First-principles data

RbLi2AsBr6 [R-3]
functional: PBEsol
calculated band gap: 3.10 eV

SnGeAs2Se2 [Pnna, no. 52]
functional: PET-OMat-S+D3(BJ) (machine-learned potential)
bulk modulus: 28 GPa

Al5PAsSb3 [Imm2, no. 44], at 2 GPa
functional: r2SCAN
lowest optical phonon at the zone centre (negative if imaginary): 56.77 cm⁻¹

CsKNa2C4 [Pmm2, no. 25]
functional: PBEsol
shear modulus (Hill average): 7.24 GPa
Young's modulus (Hill average): 19.79 GPa
highest zone-centre vibration of the computed cell: 1849 cm⁻¹
energy of mixing from KNaC2 and CsNaC2 in the Pmmn structure: 14.95 meV/atom
Poisson's ratio (Hill average): 0.367
longitudinal speed of sound in a polycrystal: 3.657 km/s

Hg3Mg3S5Te [P3m1, no. 156]
functional: HSE06
formation energy: -0.87 eV per atom

Y2C3N6 [C2/m, no. 12], +1.2% biaxial strain in the (001) plane
functional: PBEsol
remark: without LO-TO splitting
highest zone-center phonon: 2073 cm⁻¹

ScCuSe2 [P-421m, no. 113]
functional: r2SCAN
remark: doubtful
mean electronic relative permittivity: 10.90
long-wavelength refractive index (mean over directions): 3.302

CdHg3Se4 [P-43m, no. 215]
functional: mBJ
calculated band gap: 0.47 eV

cubic double perovskite Sr2MnWO6 [Fm-3m]
functional: r2SCAN
highest zone-centre vibration of the computed cell: 850.8 cm⁻¹
largest spin moment on one atom: 4.271 μB
experimental value: Sr2MnWO6 (P21/c): ordered moment 4.54 μB (for Mn, 2.4 K, neutron powder diffraction)

Cu2GeSTeSe [P21, no. 4], on the lattice of Cu2SnSTeSe
functional: HSE06
calculated band gap: 0.59 eV

Ba4SSe3 [Pmmm, no. 47]
functional: PET-MAD-S 1.6+D3(BJ) (machine-learned potential)
shear modulus (Hill average): 26.04 GPa
Young's modulus (Hill average): 64.72 GPa
Poisson's ratio (Hill average): 0.243
longitudinal speed of sound in a polycrystal: 3.980 km/s
transverse speed of sound in a polycrystal: 2.320 km/s
elastic Debye temperature: 234.0 K

GaAlTe2Se [Cmc21, no. 36]
functional: vdW-DF2
energy of mixing from GaAlSe3 and GaAlTe3 in the Cmc21 structure: 10.49 meV/atom

MgScPt [Cmcm, no. 63]
functional: r2SCAN
phonon-limited resistivity at 300 K: 21.3 μΩ cm

Ru2Si3 [P-3m1, no. 164]
functional: PET-OMat-S (machine-learned potential)
volume: 14.2 Å³ per atom
experimental value: Ru2Si3 (P-4c2): volume 13.47 Å³/atom (diffraction)

SrO2 [Cmcm, no. 63], -2% uniaxial strain along [100]
functional: SevenNet-l3i5 (machine-learned potential)
volume: 17.5 Å³ per atom
experimental value: unstrained SrO2 (I4/mmm): volume 13.76 Å³/atom (diffraction)

BaCaF4 [I41/amd, no. 141], on the lattice of SrCaF4
functional: PBEsol
lowest optical phonon at the zone centre (negative if imaginary): 115.7 cm⁻¹

Ir3S8 [R-3, no. 148]
functional: PBEsol
remark: without LO-TO splitting
highest zone-center phonon: 425 cm⁻¹

Sr2AuSb [P4/mmm, no. 123]
functional: PET-OMat-S (machine-learned potential)
bulk modulus: 36 GPa

V3Ge [P4/mmm, no. 123]
functional: LDA
density of states within about 0.2 eV of the Fermi level: 1.011 states/eV per atom
mean Fermi velocity: 2.212 10⁵ m/s

Au2GeTe3 [Cmc21, no. 36]
functional: rVV10
remark: doubtful: the cells may differ in a second way, such as a distortion that only some of them made, so their differences needn't come from the stated change
formation energy: 0.04 eV per atom

Mg2Cd2HgTe5 [Imm2, no. 44], -0.8% biaxial strain in the (100) plane
functional: PBEsol
calculated smallest direct gap: 0.958 eV

Mg2ScPb [P4/mmm, no. 123], on the lattice of Mg2ScSn
functional: PET-OMAD-S (machine-learned potential)
remark: without LO-TO splitting
highest zone-center phonon: 260 cm⁻¹

Zn2SiO4 [P-3m1, no. 164]
functional: LDA
volume: 10.3 Å³ per atom
experimental value: Zn2SiO4 (R-3): volume 12.46 Å³/atom (diffraction)

LaAuS2 [C2/m, no. 12]
functional: QSGW
calculated band gap: 3.23 eV